Simulation summary

1. orthorhombic Al<sub>2</sub>VO<sub>5</sub>(0 0 1) surface (Cmcm, no. 63), film thickness 14.3 Å: r²SCAN density of states within about 0.2 eV of the Fermi level 0.092 states/eV per atom, spin polarisation near the Fermi level 100 %, largest spin moment on one atom 0.908 μB
2. Mn8N (Fm-3m), (111) surface, 16.5 Å film: GGA-PBEsol (remark: doubtful) surface energy 3.17 J/m²
3. cubic BaSrSi(1 1 0) surface (F-43m, no. 216), film thickness 13.6 Å: MS-B86bl ionization potential 2.43 eV
4. MgBeZnTe3 (P3m1), neutral Te vacancy (next to 3 Be and 1 Zn), 24-atom cell: HSE06 theoretical widest gap near the Fermi level 1.849 eV, theoretical gap between filled and empty levels 1.849 eV
5. Cu3Au-type MnNi<sub>3</sub>, Ga on the Ni site, 1/24 substitution: TM (remark: doubtful) net spin moment of the cell 39.61 μB
6. rhombohedral Ga<sub>5</sub>N<sub>2</sub>PAs<sub>2</sub> (R3m, no. 160), Si on the As site (site 2 of 2), 1/8 substitution: mBEEF (remark: doubtful: it includes the strain energy of another functional's geometry) substitution energy 1.24 eV
7. tetragonal EuRhAl<sub>4</sub>Si<sub>2</sub> (P4/mmm, no. 123): HISS density of states within about 0.4 eV of the Fermi level 0.182 states/eV per atom, spin polarisation near the Fermi level 4.78 %, largest spin moment on one atom 6.941 μB
8. Sr2ZnGa2 (C2/m), neutral Zn vacancy, 30-atom cell: HSE06 density of states within about 0.4 eV of the Fermi level 0.494 states/eV per atom
9. orthorhombic ordered GeS<sub>0.5</sub>Se<sub>0.5</sub> (Pmc2<sub>1</sub>, no. 26), two-dimensional crystal, layer count 1: HSE06@PBE theoretical smallest direct gap 1.865 eV [expt.: bulk GeS0.5Se0.5 (alloy, Pnma): smallest direct gap = 1.38 eV (polarised absorption and photoreflectance)]
10. Ti5Ru (P63/mmc): PET-OMat-S (machine-learned potential) volume 16.7 Å³ per atom
11. trigonal Ti<sub>2</sub>Pt<sub>2</sub>Se<sub>5</sub>Te<sub>3</sub> (P3m1, no. 156), Bi on the Te site (site 2 of 3), 1/9 substitution: HSE06+D3(BJ) net spin moment of the cell 0.570 μB, largest spin moment on one atom 0.234 μB
12. rhombohedral BaRhPd<sub>2</sub>Ga<sub>4</sub> (R-3m, no. 166), neutral vacant Ga site (13-fold site), 32-atom host supercell: EV93 density of states within about 0.4 eV of the Fermi level 0.446 states/eV per atom
13. MgAgGaSe3 (Cm): PET-MAD-S 1.6+D3(BJ) (machine-learned potential) shear modulus (Hill average) 16.86 GPa, Young's modulus (Hill average) 45.72 GPa, Poisson's ratio (Hill average) 0.356
14. monoclinic ordered Mg<sub>0.5</sub>Hg<sub>0.5</sub>Se(0 1 0) surface (Cm, no. 8), film thickness 10.7 Å: GGA-PBEsol surface energy 0.34 J/m²
15. monoclinic La<sub>2</sub>AlSi(1 0 0) surface (P2<sub>1</sub>/m, no. 11), film thickness 17.5 Å: r²SCAN work function 3.54 eV
16. trigonal Hf<sub>3</sub>Rh<sub>2</sub>In<sub>3</sub> (P31m, no. 157), Ga on the In site, 1/18 substitution: HSEsol density of states within about 0.4 eV of the Fermi level 0.331 states/eV per atom
17. orthorhombic Sr<sub>2</sub>MgBi<sub>2</sub> (Cmc2<sub>1</sub>, no. 36): LDA mean electron effective mass 0.05 electron masses
18. HfH2Se2 (C2/m), (110) surface, 13.2 Å film: r²SCAN electron affinity 5.12 eV
19. rhombohedral Y<sub>2</sub>SiSe(10-10) surface (R-3m, no. 166), film thickness 3.5 Å: r²SCAN surface energy 1.37 J/m²
20. tetragonal Rb<sub>3</sub>MgH<sub>5</sub> (I4/mcm, no. 140), Na on the Rb site (8-fold site), 1/12 substitution: LDA (remark: doubtful: it includes the strain energy of another functional's geometry) substitution energy 0.39 eV
21. GaAlS3 (R32), Sb substituting for S (site 1 of 2), 1 in 24: AM05 net spin moment of the cell 0.985 μB, largest spin moment on one atom 0.205 μB
22. α-arsenic tritelluride (C2/m, no. 12), Be on the As site (6-fold site), 1/12 substitution: HSE06 (remark: doubtful: it includes the strain energy of another functional's geometry) substitution energy 0.22 eV
23. orthorhombic MnFe<sub>2</sub>Co<sub>3</sub> (Cmmm, no. 65): PBEsol+SOC density of states within about 0.2 eV of the Fermi level 1.242 states/eV per atom, largest spin moment on one atom 2.520 μB, largest orbital moment on one atom, in size 0.077 μB
24. cubic CuCoCr<sub>4</sub>S<sub>8</sub> (F-43m, no. 216): rMS-RPBEl density of states within about 0.4 eV of the Fermi level 0.288 states/eV per atom, spin polarisation near the Fermi level 77.25 %, largest spin moment on one atom 2.991 μB